r²SCAN+U run on Cs₄Fe₃O₆(O₂)₃ (No. 2) finished: mean atomic volume = 20 A^3/atom
r²SCAN+rVV10 run on LiTbS2 (R-3m) finished: mean atomic volume = 20 A^3/atom
r2SCAN meta-GGA run on Na₃YbF₆ (No. 148) finished: mean atomic volume = 15 A^3/atom
r2SCAN meta-GGA run on Pt2HfIn (P63/mmc) finished: mean atomic volume = 19 A^3/atom
r²SCAN+U run on NiFeVO₄ (No. 62) finished: mean atomic volume = 11 A^3/atom
r2SCAN meta-GGA run on CsNi₂Se₂ (No. 65) finished: mean atomic volume = 23 A^3/atom
r2SCAN meta-GGA run on CsSn (No. 137) finished: mean atomic volume = 46 A^3/atom; vs experiment: CsSn (I41/acd): volume = 45.51 Å³/atom (295 K, diffraction)
r²SCAN+rVV10 run on Li₂UF₈ (No. 87) finished: mean atomic volume = 12 A^3/atom
r2SCAN meta-GGA run on Cr₄GeS₈ (No. 216) finished: mean atomic volume = 19 A^3/atom
r²SCAN+U run on manganese fluorotitanate (MnTiF₆) (No. 148) finished: mean atomic volume = 14 A^3/atom
r2SCAN meta-GGA run on LaMnAl3 (I-4m2) finished: mean atomic volume = 21 A^3/atom
r²SCAN+rVV10 run on KCuSe (No. 14) finished: mean atomic volume = 24 A^3/atom; vs experiment: KCuSe (P63/mmc): volume = 24.06 Å³/atom (diffraction)
r²SCAN+rVV10 run on Gd₂BrCl₃ (No. 164) finished: mean atomic volume = 27 A^3/atom
GGA-PBE run on LaRh (No. 225) finished: mean atomic volume = 25 A^3/atom
GGA-PBE run on tetradymite Bi2Te2S (R-3m) finished: mean atomic volume = 34 A^3/atom; vs experiment: volume = 32.48 Å³/atom (diffraction)
r2SCAN meta-GGA run on L21 ScNi₂Al finished: mean atomic volume = 14 A^3/atom
r2SCAN meta-GGA run on ThMnCuGe₂ (No. 67) finished: mean atomic volume = 18 A^3/atom
GGA-PBE run on hexagonal yttrium monoaluminate (No. 194) finished: mean atomic volume = 12 A^3/atom; vs experiment: volume = 12.34 Å³/atom (diffraction)
HSE06 hybrid DFT run on MgAl₂O(BO₃)₂ (No. 167) finished: mean atomic volume = 12 A^3/atom
r2SCAN meta-GGA run on Ba₂NiSnO₆ (No. 225) finished: mean atomic volume = 14 A^3/atom
r²SCAN+rVV10 run on GaTcI₄Cl₃ (No. 11) finished: mean atomic volume = 32 A^3/atom
r2SCAN meta-GGA run on Hf(AsO4)Cl (P4/n) finished: mean atomic volume = 17 A^3/atom
GGA-PBE run on Li₂ScPd (No. 216) finished: mean atomic volume = 17 A^3/atom
r²SCAN+rVV10 run on alpha-NaFeO2-type SrHfN₂ (No. 166) finished: mean atomic volume = 14 A^3/atom
r²SCAN+U run on MnWICl4 (C2) finished: mean atomic volume = 32 A^3/atom
r2SCAN meta-GGA run on CdAu₂F₈ (No. 87) finished: mean atomic volume = 15 A^3/atom; vs experiment: CdAu2F8 (P4/mcc): volume = 15.55 Å³/atom (diffraction)
GGA-PBE run on LiBe₂H₅ (No. 20) finished: mean atomic volume = 9 A^3/atom
r²SCAN+U run on MnRuO₄ (No. 113) finished: mean atomic volume = 10 A^3/atom
r²SCAN+rVV10 run on Ba₂Ga₆Se₁₁ (No. 1) finished: mean atomic volume = 27 A^3/atom
r2SCAN meta-GGA run on Tm₅Al₂Ge (No. 69) finished: mean atomic volume = 24 A^3/atom
r²SCAN+U run on calcium zirconium borate (CaZr(BO₃)₂) (No. 148) finished: mean atomic volume = 11 A^3/atom
r²SCAN+U run on SrLaCuFeO5 (P2/m) finished: mean atomic volume = 13 A^3/atom